Calculated properties

Zn2SSe (P3m1, trigonal), biaxially strained by -0.5% in the (0001) plane by r²SCAN -> volume per atom 21 Å³ per atom
HgS (R3m) by AM05 -> volume per atom 26 Å³ per atom; vs experiment: HgS (F-43m): volume 25.05 Å³/atom (diffraction)
MnFePt2Ni8 (C2/m) by HSE -> volume per atom 12 Å³ per atom
SiGe4C (P3m1, trigonal), P = 4.5 GPa by PET-OMat-S (machine-learned potential) -> volume per atom 18 Å³ per atom
GaInTe5 (I-4, tetragonal) by GGA-PBEsol -> volume per atom 32 Å³ per atom
TaTl2KSe4 (I-42m, tetragonal) by PET-OMAD-S (machine-learned potential) -> volume per atom 30 Å³ per atom
alpha-Bi2SeO5 by PET-OMat-S+D3(BJ) (machine-learned potential) -> volume per atom 16 Å³ per atom; vs experiment: volume 15.91 Å³/atom (293 K, diffraction)
Rb2PdS2 (Immm) by r²SCAN+D3(BJ) -> volume per atom 26 Å³ per atom